Calculated properties

Compound, Space group, System, Theory, Remark, Result, experimental value
CdMn₄Se₅, Cmcm, -, r2SCAN+rVV10, -, site magnetic moment (max.) 4.34 μB; μ_0M 0.00 T; energy advantage of parallel spin alignment over the best alternative arrangement -148 meV per magnetic atom, -
Cr₂Si, Pnma, -, r2SCAN meta-GGA, -, ρ_calc 5.50 g/cm^3; E_coh 3.99 eV atom⁻¹; electronic density of states at the Fermi level N(E_F) 0.501 per eV per atom, -
Fe2AlB2, Cmmm, -, DFT (PBEsol), -, ρ_calc 6.00 g/cm^3; E_hull (compound itself excluded from the hull) 4 meV atom⁻¹; electronic density of states at the Fermi level N(E_F) 0.52 per eV per atom, -
Co₅Ni, P-62m, "double counting: fixed, bands: r2scan, kelvin: 300", r2SCAN+DMFT at 300 K with a fixed double counting, -, "minimum of the magnetic-ion character at the VBM and at the CBM (DMFT, 0 if gapless or if the gap is set by a wide band) 0.00 %", -
Cs₃AuSn₄, P-4m2, -, r2SCAN meta-GGA, -, E_f -0.4 eV atom⁻¹, -
BaBiSbSe₂, P4/nmm, -, r2SCAN meta-GGA, -, net magnetization 0.0 μB per atom, -
PbHf₃O₈, P-42m, -, r2SCAN meta-GGA, -, E_f -3.0 eV atom⁻¹, -
BaZrSe₃ (barium zirconium selenide), Pnma, -, G0W0 with the Wannier-Mott model (from r2SCAN), with the binding by the Wannier-Mott model, calculated optical energy gap from BSE on top of G0W0 1.61 eV; energy of the lowest-lying direct excitonic state at the G₀W₀+BSE level 1.61 eV, -
Ni₄PdPt, Pmm2, (1 1 2) face, r2SCAN meta-GGA, -, specific surface energy 1.9 J m-2, -
Ni₃Cu, I4/mmm, -, r2SCAN meta-GGA, -, incompressibility 205 GPa, -
Co₄Zn₅, I4/mmm, -, r2SCAN meta-GGA, -, site magnetic moment (max.) 1.67 μB; μ_0M 0.66 T; absolute DOS spin polarization at E_F 61 %; energy advantage of parallel spin alignment over the best alternative arrangement 32.3 meV per magnetic atom, -
Sr₃V₂O₈ (strontium orthovanadate), R-3m, -, r2SCAN meta-GGA, -, average volume per atom 14 Å3/atom, volume = 14.10 Å³/atom (diffraction)